First-principles data

* Ti3BN in Cmcm: DFT-PBEsol formation energy per atom -1.16 eV per atom
* Mo₄Ti₃ (011̄5) surface in R3̄m, no. 166: DFT (r2SCAN) specific surface energy 2.58 J m-2
* CaYAlO₄ (CALYO) in Cmcm, no. 63: DFT (r2SCAN) formation energy per atom -3.49 eV per atom
* Al₉Co₃Sc₂ in C2/c, no. 15: the RPA on formation and cohesion (on r²SCAN's orbitals) (remark: from ferromagnetic hcp Co) ACFDT-RPA formation energy -0.54 eV per atom
* Mo₃MgS₄ in P1̄, no. 2: r²SCAN+rVV10 magnetization M 0.00 μB/atom
* Ti3NbGaGe7 in C2: DFT (r2SCAN) calculated density 7.07 g/cc, formation energy with respect to competing phases 47 meV atom⁻¹, cohesive energy 4.59 eV per atom, total DOS at the Fermi energy 0.32 per eV per atom
* GeSi7 in I213: r²SCAN+rVV10 calculated density 2.75 g/cc, formation energy with respect to competing phases 3 meV atom⁻¹, cohesive energy 4.72 eV per atom
* ordered Mg₀.₂₅Zn₀.₇₅O in Pm3̄m, no. 221: hybrid DFT (HSE06) calculated band-gap energy 3.03 eV [lab value: Mg0.25Zn0.75O (alloy, P63mc): band gap 3.83 eV (film, optical absorption)]
* SnAgLa₃S₇ in P6₃, no. 173: r²SCAN+rVV10 formation energy per atom -1.78 eV per atom
* Be3Ge2SiAs6 in Fdd2: DFT (r2SCAN) incompressibility 79 GPa
* Na₄Sb₂O₅ in P1, no. 1: hybrid DFT (HSE06) calculated band-gap energy 3.38 eV
* Sn₅P₆O₂₄ in R3, no. 146: hybrid DFT (HSE06) calculated E_g (direct) 5.62 eV, calculated band gap with SOC 5.29 eV
* Gd12Ga4O23 in Pm: hybrid DFT (HSE06) calculated band-gap energy 3.23 eV
* BaThAs2 in R-3m: DFT (r2SCAN) volume per atom 32.0 Å³/atom
* Al24Ge5TcO48 in P2/m: DFT (r2SCAN) formation energy per atom -2.94 eV per atom
* YbAl26B54 in P6/mmm: DFT-PBEsol magnetization M 0.00 μB/atom